First-principles data

* Cs₂BaCaZnSe₄ (space group Cm): PET-OMAD-S (machine-learned potential) bulk modulus B 17 GPa
* Mg₂ZrO₄ (space group Pbam): HSE06+BSE ground-state direct-exciton binding energy 0.734 eV, lowest dipole-allowed exciton energy 4.902 eV, index of refraction n at a wavelength of 589 nm accounting for electron-hole attraction 1.970
* Cs₂NaAuO (space group P4/mmm): r²SCAN ΔEf -0.83 eV atom⁻¹
* ZnIn₃SbTe₄ (space group P1), keeping the ZnIn₃AsTe₄ lattice: HSE (remark: without LO-TO splitting) maximum zone-center phonon frequency (no LO-TO splitting) 195 cm-1
* RbCsPtF6 (space group P312): r²SCAN electron band mass 3.47 mₑ
* ordered Mg₀.₂Cd₀.₈Se₀.₄Te₀.₆ (space group R3m), under 2 GPa pressure: B3PW91 calculated direct gap Eg,dir 1.641 eV
* CaAg (space group Cmcm): SevenNet-l3i5 (machine-learned potential) lowest ω_opt(Γ) (< 0 if imaginary) 74.20 cm-1
* Cs₂Zn₃Zr₂S₈ (space group P1̄): MACE-MPA-0+D3(BJ) (machine-learned potential) isotropic shear modulus μ (Hill approximation) 10.96 GPa, Young's modulus (Voigt–Reuss–Hill average) 29.11 GPa, Hill-averaged Poisson ratio 0.328, polycrystalline longitudinal elastic wave velocity vl 3.369 km/s, S-wave velocity of the polycrystalline material 1.706 km/s, θD from elastic constants 191.1 K
* BaPtSn₂ (space group R3̄m): HSE volume 28.4 Å³ per atom
* LaCN2Br (space group P21/m): r²SCAN lattice parameter along the a axis 5.396 Å, b lattice parameter 4.088 Å, c-axis length 7.839 Å, density 5.045 g/cm^3, mean distance to the closest neighbouring atom 1.886 Å, conventional unit-cell parameter β 99.82 degrees
* KGeP (space group P3m1): GGA-PBEsol bulk modulus B 39 GPa
* Cu₂As (space group P4/nmm): r²SCAN volume 14.0 Å³ per atom; vs expt.: volume = 14.21 Å³/atom (diffraction)
* C40 VSi₂: r²SCAN ΔEf -0.47 eV atom⁻¹; vs expt.: formation enthalpy = -125.52 kJ/mol (298 K)
* Ba₂HfS₄ (space group I4/mmm): HSE ΔEf -2.12 eV atom⁻¹
* Ga2AsSb (space group P-4m2), +1.5% biaxial strain in the (001) plane: r²SCAN lowest ω_opt(Γ) (< 0 if imaginary) 59.20 cm-1, κl,avg (300 K) 20.13 W m⁻¹ K⁻¹, κL perpendicular to c at 300 K 21.53 W m⁻¹ K⁻¹, c-axis κ_lat at 300 K 17.34 W m⁻¹ K⁻¹, isotopically pure lattice thermal conductivity κ_pure at 300 K, averaged over x, y and z 20.54 W m⁻¹ K⁻¹
* Be₃ZnSeTe₃ (space group Pm), biaxial ε∥ = -2%, (100) plane: HSE volume 21.9 Å³ per atom
* Mg3AuZn2 (space group P4/mmm): r²SCAN ΔEf -0.25 eV atom⁻¹
* TiWNiAl (space group F-43m): r²SCAN ΔEf -0.05 eV atom⁻¹
* ZrIrRhIn (space group I4̄m2): WC D(E) averaged from about 0.2 eV below to about 0.2 eV above EF 0.276 states/eV per atom, mean Fermi speed 6.933 10⁵ m/s
* NaPt₂S₃ (space group R3̄m), keeping the NaPt₂Se₃ lattice: TASK calculated electronic band gap 1.51 eV
* CaPb₄Se₃S₂ (space group Cm): GGA-PBEsol calculated electronic band gap 0.89 eV
* ZrNiCuSi₂ (space group I4̄m2): DFT-LDA single-crystal elastic constant C33 302.8 GPa, single-crystal elastic constant C44 110.1 GPa, Hill-averaged Poisson ratio 0.280, polycrystalline longitudinal elastic wave velocity vl 6.808 km/s, S-wave velocity of the polycrystalline material 3.763 km/s, θD from elastic constants 526.5 K
* Rb₂KInIBr₃ (space group Pm): r²SCAN (remark: doubtful) directional harmonic mean hole mass ⟨1/mh*⟩⁻¹ 2.026 mₑ
* MgCu₂GeTe₄ (space group I4̄2m): optPBE-vdW (remark: without LO-TO splitting) maximum zone-center phonon frequency (no LO-TO splitting) 253 cm-1